BaPtGe3 in I4mm | DFT-r2SCAN | calculated band-gap energy 0.00 eV
TmP in Fm-3m, no. 225 | DFT-r2SCAN | electron–phonon coupling constant times mean square phonon energy (r2SCAN, including any spin–orbit correction) 96 meV² | Allen-Dynes logarithmic average frequency ω_ln (r2SCAN, any SOC correction included) 27.1 meV
Te4O9 in R-3, no. 148 | r2SCAN+rVV10 | max. principal κ_L (300 K, BTE, r2SCAN) 3.43 W/m-K
CsMgScSe3 in Cmcm | TASK | calculated E_g,dir^TASK − E_g,fund^TASK 0.21 eV
NaMnAsO4 in Pnma | Boltzmann equation in r2SCAN+U | relative coherence contribution to the lattice thermal conductivity at 300 K (r2SCAN+U) 15.06 % | mean relative phonon linewidth at 300 K (r2SCAN+U) 3.5 %
LaInO in P4/nmm, no. 129, temperature: 300 | Boltzmann equation in r2SCAN (remark: without scattering by electrons; metallic, and in good metals electrons carry most of the heat; the lattice part leaves out scattering by electrons, so may be too high) | κ_l,avg at T = 300 K (r²SCAN) 2.26 W/m-K | smallest eigenvalue of the κ_L tensor at 300 K (r2SCAN-BTE) 0.97 W/m-K | κ_L,max/κ_L,min at 300 K (r2SCAN, BTE) 2.99
CuAlBr4 in P-42c, no. 112 | DFT-r2SCAN | E_f -0.99 eV atom⁻¹
Sr3Ni2O5 in Immm, no. 71 | r2SCAN+U+rVV10 | E_f -2.24 eV atom⁻¹
Sc4IrIn3 in P4/mmm | r2SCAN+rVV10 (remark: the magnetic order is undecided) | maximum local moment m_max 0.40 Bohr magnetons | J_s 0.07 T | absolute value of the spin polarization at E_F 25 % | lowest energy among non-FM spin configurations, referenced to FM -1 meV per magnetic atom
YPd3Se4 in Pm-3n, no. 223 | DFT-r2SCAN | E_f -0.90 eV atom⁻¹
Ca2VO3 in P-3m1, no. 164 | DFT-r2SCAN | cutoff MFP giving half of the total lattice thermal conductivity at 300 K by the BTE with the r2SCAN meta-GGA 33.5 nm | r2SCAN BTE 4ph share of heat-carrying phonon scattering at T = 300 K 6.7 %
double perovskite Sr2YSbO6 | DFT-r2SCAN | net magnetic moment μ 0.00 Bohr magnetons per atom
InSb3Se6 in P21/m | r2SCAN+rVV10 | mean atomic volume 27.9 Å3/atom
ordered Mg0.8Hg0.2S in R3m, no. 160, (11-23) facet | r2SCAN+rVV10 | surface energy γ 0.77 J m⁻²
Bi3SbSe6 in P21/m, no. 11 | AMSET without the carriers' screening of phonons (r2SCAN's bands fitted to HSE06's, with spin-orbit coupling) | μ_n at 600 K from AMSET 16 cm²/(V s) | maximum n-type power factor at 600 K (AMSET) 4.5 μW/(cm K²) | n-type Seebeck coefficient S (10¹⁹ cm⁻³, 600 K, AMSET) -328 μV K⁻¹ | ZT at optimal n-type doping (T = 600 K, assumed κ_L) 0.24 | AMSET electron mobility along the second-best axis at 600 K 13 cm²/(V s) | intrinsic electron–polar-phonon scattering rate at 600 K 194.6 per ps
wurtzite-derived Zn2PN3 | Boltzmann equation in r2SCAN | fraction of the phonon thermal conductivity carried by interband tunneling at 300 K (r2SCAN BTE) 0.64 % | κ_L,max/κ_L,min at 300 K (r2SCAN, BTE) 1.26 | smallest eigenvalue of the κ_L tensor at 300 K (r2SCAN-BTE) 26.75 W/m-K | mean relative phonon linewidth at 300 K (BTE, r2SCAN) 1.06 % | κ_l,avg at T = 300 K (r²SCAN) 30.0 W/m-K
Ba2Cr2Ti4O13 in C2/m, no. 12 | r2SCAN+U | calculated Kane energy parameter of the lowest vertical band-to-band transition 0.00 eV | calculated absorption onset relative to the band gap 0.34 eV | optical birefringence at 589 nm 0.166 | index of refraction n for 589 nm light 2.37
CuGa5Se8 in P-42m, no. 111 | DFT-r2SCAN | mass density 5.18 g/cc | energy above the lowest-energy combination of other phases 2 meV/atom | cohesive energy per atom 3.40 eV atom⁻¹
MgGa2GeN4 in I-42m, no. 121, (112) facet | r2SCAN+rVV10 (remark: may be polar) | surface energy γ 2.82 J m⁻²
Ti4InC2 in Cmcm, no. 63 | DFT-r2SCAN (remark: the magnetic order is undecided) | net magnetic moment μ 0.00 Bohr magnetons per atom
GeMo2O8 in P2/c, no. 13 | DFT-HSE06 | mean atomic volume 11.1 Å3/atom
kyawthuite (BiSbO4) in C2/c | DFT-r2SCAN | E_f -1.51 eV atom⁻¹
Ti8ON4 in P-4m2 | DFT-r2SCAN | mean atomic volume 11.5 Å3/atom
AlAs | HSE06, on the structure from r2SCAN+rVV10, of the electrons alone, at long wavelengths | HSE06-calculated refractive-index anisotropy Δn 0.000 | refractive index from the HSE06 hybrid functional 2.852 [experiment: refractive index 3.18 (near band-gap wavelength)]
BaZn2(PO4)2 in P21/c, no. 14 | DFT-r2SCAN | compression modulus 62 GPa
CuScS2 in R-3m, no. 166 | DFT-HSE06 | calculated band-gap energy 2.40 eV [experiment: CuScS2 (P3m1): band gap 2.05 eV (powder, diffuse reflection spectroscopy)]
zinc-blende FeN in F-43m, no. 216 | DFT-PBEsol | net magnetic moment μ 0.00 Bohr magnetons per atom
Mg2Ge3O8 in P63mc, no. 186 | DFT-r2SCAN | mass density 4.91 g/cc | energy above the lowest-energy combination of other phases 47 meV/atom | cohesive energy per atom 5.06 eV atom⁻¹
Ag2ZnSiTeSe3 in Cm, no. 8 | DFT-r2SCAN | compression modulus 53 GPa
Ba2CuSi2O7 in P-421m, no. 113 | r2SCAN+U | rigidity modulus 43 GPa | E-modulus 113 GPa
SrV4S8 in R3m | DFT-r2SCAN | rigidity modulus 33 GPa | E-modulus 83 GPa
Y3BiS6 in P21/m | DFT-r2SCAN | compression modulus 71 GPa